DFT results

When a neutral S vacancy (site 2 of 5) in Cd5ZnS5Te in P3m1 (36-atom cell, from the pure elements) is calculated with MACE-MPA-0 (machine-learned potential), the defect formation energy is 2.68 eV.
When O1-NiO₂ in P3̄m1 is calculated with HSE06+D3(BJ), the theoretical largest gap near EF is 2.433 eV and the theoretical occupied-unoccupied gap is 2.433 eV.
We ran HSE06 on W₂IrRh₃Al₂ in I4mm and found that its bulk modulus K is 283 GPa.
We ran PET-MAD-S 1.6 (machine-learned potential) on ScAuZn in P6̄2m and found that its VRH shear modulus G is 41.03 GPa, its modulus of elasticity (Hill average) is 108.3 GPa, its single-crystal elastic constant C11 is 163.1 GPa, its single-crystal elastic constant C12 is 75.20 GPa, its single-crystal elastic constant C13 is 83.17 GPa and its single-crystal elastic constant C33 is 110.5 GPa.
When L12 Pt3In in Pm-3m is calculated with HSEsol, the DOS near EF (about ±0.4 eV) is 0.552 states/eV per atom.
We ran LDA on a neutral Mn vacancy (site 1 of 2) in NbMn₂ in P6₃/mmc (Nb-rich environment, 36 atoms per supercell) (remark: doubtful: it includes the strain energy of another functional's geometry) and found that its defect formation energy is 2.60 eV.
We ran HSE06 on ordered MgSi₀.₇₅Ge₀.₂₅P₀.₅As₁.₅ in P1 and found that its D_calc is 3.462 g/cm3, its mean nearest-neighbour distance is 2.371 Å, its lattice parameter a is 6.727 Å, its b is 6.776 Å, its unit-cell edge length c is 8.307 Å and its mean Si–neighbor distance (4 nearest neighbors) is 2.330 Å.
When a Ni-for-Co substitution (3-fold site) in CoAg in P3̄m1 (with 6.25% nickel) is calculated with r2SCAN, the DOS near EF (about ±0.4 eV) is 0.653 states/eV per atom, the spin polarization around the Fermi energy is -55.43 %, the total magnetization of the cell is 28.82 μ_B and the highest spin moment of any atom is 2.024 μ_B.
When a Nb-for-Ta substitution in Ta₂Ru₅As in Pbam (substitution level 1/8) is calculated with r2SCAN, the DOS near EF (about ±0.4 eV) is 0.456 states/eV per atom.
We ran HSE06 on a sheet of ZrSeTe (remark: doubtful) and found that its E_vac − E_VBM is 5.17 eV.
We ran PBEsol+SOC on an Ag-for-Al substitution in ZnAl₂O₄ spinel in Fd3̄m (substitution level 1/8) (remark: doubtful: the moment doesn't fit the electron count, so bands are partly filled on this k-mesh) and found that its total magnetization of the cell is 1.596 μ_B, its highest spin moment of any atom is 0.570 μ_B and its magnitude of the largest atomic orbital magnetic moment is 0.079 μ_B.
We ran rev-vdW-DF2 on an Ir-for-Ta substitution in Ta₂PdS₆ in C2/m (substitution level 1/6) and found that its DOS near EF (about ±0.4 eV) is 0.168 states/eV per atom.
When a neutral In vacancy (next to 1 In, 2 S and 1 Se) in ordered In₀.₇₅Ga₀.₂₅Se₀.₅S₀.₅ in Cm (24-atom supercell, elemental reference states) is calculated with r2SCAN+D3(BJ), the defect formation energy is 3.85 eV.
When NbOsSb in F4̄3m is calculated with PBE0-1/3, the theoretical largest gap near EF is 2.130 eV and the theoretical occupied-unoccupied gap is 2.130 eV.
We ran PET-MAD-S 1.6 (machine-learned potential) on the (001) surface plane of Pt₈In in I4/mmm (5.9 Å thick film) and found that its surface energy γ is 1.87 J/m2.
When the (101) surface plane of CaY₂As₂ in P4/mbm (10.5 Å thick film) is calculated with HSE06 (remark: doubtful: it includes the strain energy of another functional's geometry), the surface energy γ is 1.27 J/m2.
When the (100) surface plane of ordered Mg₀.₂₅Cd₀.₂₅Zn₀.₅O in I4̄m2 (8.8 Å thick film) is calculated with HSEsol, the E_vac − E_VBM is 5.36 eV.
When Ba₃In₂As₃P in Cm is calculated with SevenNet-0 (machine-learned potential), the formation energy is -0.83 eV per atom.
When Cd₂TaNbO₇ in Cm is calculated with HSE06+BSE, the ground-state direct-exciton binding energy is 0.782 eV, the energy of the lowest optically active exciton is 4.264 eV, the strong-absorption edge at α = 10 × 10⁴ cm⁻¹ is 4.273 eV, the optical reflectivity at a wavelength of 589 nm is 12.60 % and the refractive index at a wavelength of 589 nm is 2.101.
When VPt₃ in P2₁/m is calculated with MACE-MPA-0 (machine-learned potential), the volume is 14.9 Å³ per atom. Measurements on VPt3 (Pm-3m) find a volume of 14.49 Å³/atom (diffraction).
We ran r2SCAN+rVV10 on an As-for-Ge substitution in orthorhombic CuGeO₃ (substitution level 1/8) (remark: not the ground state) and found that its substitutional energy is 2.25 eV.
We ran HSE06 on Sr2Pd6BSi in C2/m and found that its DOS near EF (about ±0.4 eV) is 0.319 states/eV per atom.
When a Hf-for-vanadium substitution in MgCuVO₄ in Cmcm (substitution level 1/4) is calculated with N12, the total magnetization of the cell is 1 μ_B and the highest spin moment of any atom is 0.226 μ_B.
When Cs₂PdAuO₄ in Amm2 is calculated with SevenNet-l3i5 (machine-learned potential) (remark: without LO-TO splitting), the highest-frequency Γ mode without LO–TO splitting is 581 cm-1.